1. ordered MgS0.5Se0.5 (space group P-4m2, tetragonal): r2SCAN meta-GGA lattice constant a 4.100 Å, lattice constant c 5.787 Å, density 2.725 g/cm³, mean distance to the nearest neighbour 2.488 Å
2. LuScTaNbO8 (space group P2, monoclinic), +3% (010) biaxial strain: DFT (PBEsol) volume 12.3 Å³ per atom
3. zinc-blende InP (space group F-43m), +2% biaxial strain in the (001) plane, other dimensions held: GW (G₀W₀@LDA) calculated smallest direct gap 0.977 eV; vs experiment: unstrained InP (zincblende, F-43m): band gap 1.34 eV (300 K, direct)
4. MgZn2 (space group C2/c): DFT (PBE) formation energy -0.05 eV per atom; vs experiment: MgZn2 (P63/mmc): formation enthalpy -41.4 kJ/mol (298 K, acid solution calorimetry)
5. AgNbCl6, sheet: HSE06@PBE ionization energy 7.69 eV
6. KLaZr2O6 (space group I-42m, tetragonal), biaxially strained by +4.5% in the (100) plane, cell otherwise fixed: DFT (PBE) electron effective mass 2.50 electron masses
7. Sn (tin) (space group P63/mmc, hexagonal): AM05 density of states within about 0.2 eV of the Fermi level 0.041 states/eV per atom
8. ZrWO5 (space group Pm, monoclinic), +2% (001) biaxial strain: PET-MAD-S 1.6 (machine-learned potential) energy relative to the unstrained cell 8.880 meV/atom, mean in-plane stress, positive in tension 5.119 GPa
9. Cr3Mn3P2 (space group C2): DFT (PBE) volume 11.2 Å³ per atom
10. YNi2Si2 (space group I4/mmm, tetragonal), 8 GPa: PW91 density of states within about 0.2 eV of the Fermi level 0.609 states/eV per atom
11. PtNiCu2Al4 (space group Pmmm): DFT (PBEsol) density of states within about 0.2 eV of the Fermi level 0.248 states/eV per atom
12. Ag4CuNiGe2 (space group Pmm2, orthorhombic): DFT (PBE) density 9.019 g/cm³, mean distance to the nearest neighbour 2.698 Å, lattice constant a 4.428 Å, lattice constant b 5.613 Å, lattice constant c 5.178 Å, mean distance from the Ge site to its 12 nearest neighbours 2.830 Å